Calculated properties

Y3AlO6 (space group R3), -3.6% uniaxial strain along [11-20] | PET-MAD-S 1.6 (machine-learned potential) | atomic volume: 12.6 Å^3/atom
V<sub>2</sub>Sc<sub>2</sub>GeSi (space group P4mm), +2% uniaxial deformation along [100], cell otherwise fixed | DFT-PBE | mean NN distance: 2.646 Å | shortest Ge–neighbor distance in the first coordination shell: 2.621 Å | d<sub>max</sub> from Ge to its first coordination shell: 2.930 Å
CuGa2N4Si (space group P-6m2, no. 187), (0001)-plane biaxial strain: +2.25%, cell clamped out of plane | DFT-PBEsol | DOS near E<sub>F</sub> (about ±0.2 eV): 0.193 states/eV per atom | elastic strain energy: 17.47 meV per atom | average in-plane normal stress (+ tensile, − compressive): 11.55 GPa
SiGe (space group P6<sub>3</sub>mc), (0001) plane strained biaxially by -1.5% | GFN1-xTB (tight binding) (remark: without LO-TO splitting) | highest Γ-point phonon frequency: 461 1/cm [measured: Si0.5Ge0.5 (diamond-type random alloy, Fd-3m): highest zone-centre phonon 490 cm⁻¹ (film, 300 K, Raman scattering)]